formula, symmetry, case, theory, remark, top zone-centre optical mode [1/cm], measured
NaCl-type YS, -, -, PBE, without LO-TO splitting, 282, -
IrCuAl2, No. 187, at the lattice parameters of AgCuAl2, LDA, without LO-TO splitting, 303, -
rock-salt NaBr, Fm-3m, -2% uniaxial strain along [001], PBEsol, without LO-TO splitting, 162, "NaBr (Fm-3m): highest zone-centre phonon 135 cm⁻¹ (film, far-infrared transmission)"
TiWIrCu, P4mm, -, PET-OMAD-S (machine-learned potential), without LO-TO splitting, 278, -
InAg2Sb, No. 187, -, PBEsol, without LO-TO splitting, 189, -
BAl2P2As, No. 119, -, PBE+D3, without LO-TO splitting, 633, -
rock-salt NbC, -, "under uniaxial strain of +2.4% in the [110] direction, other dimensions fixed", PET-OMAD-S (machine-learned potential), without LO-TO splitting, 522, "unstrained NbC (Fm-3m): zone-centre TO phonon 17 THz (zone-centre optical mode, TO and LO not distinguished)"
cubic NaZnF3, -, -, PBEsol, without LO-TO splitting, 471, -
TiMoSiC, P63mc, -, PBEsol, without LO-TO splitting, 657, -
B2 PdCu, -, uniaxially strained by -2% along [110], MEAM (force field), without LO-TO splitting, 182, -
B2 MgY, No. 221, uniaxially strained by +0.8% along [110], MEAM (force field), without LO-TO splitting, 160, -
WRuSi, F-43m, -, PET-OMAD-S (machine-learned potential), without LO-TO splitting, 305, -
antifluorite Mg2Sn, No. 225, P = 1 GPa, revPBE, without LO-TO splitting, 227, "Mg2Sn (antifluorite, Fm-3m) at ambient pressure: highest zone-centre phonon 221 cm⁻¹ (ceramic, 300 K, Raman spectroscopy)"
half-Heusler ScNiSb, -, (111)-plane biaxial strain: +1%, PBEsol, without LO-TO splitting, 244, -
antifluorite Rb2O, Fm-3m, -, PBE, without LO-TO splitting, 154, -
InGaAsP3, No. 156, -, PET-OMAD-S (machine-learned potential), without LO-TO splitting, 349, -
Tl, No. 194, -, PBE, without LO-TO splitting, 81, -
Li2PdSb, F-43m, -, LDA, without LO-TO splitting, 374, -
Pt2Si, I4/mmm, -1.5% biaxial strain in the (001) plane, revPBE, without LO-TO splitting, 328, -
CoAl5, No. 10, -, MACE-MPA-0 (machine-learned potential), without LO-TO splitting, 334, -
WTa2Pt, No. 123, -, EAM (force field), doubtful: it relaxed to a cell whose proportions differ from the given one's by over 8%; without LO-TO splitting, 172, -
rock-salt NaF, No. 225, uniaxially strained by -3% along [110], PBEsol, without LO-TO splitting, 269, unstrained NaF (Fm-3m): highest zone-centre phonon 250.5 cm⁻¹
hexagonal LiO, No. 194, P = 4.5 GPa, PBEsol, without LO-TO splitting, 840, "LiO (P63/mmc) at ambient pressure: highest zone-centre phonon 788 cm⁻¹ (powder, Raman)"
CuAu-I GaAlAs2, -, -, PBE+D3, without LO-TO splitting, 365, -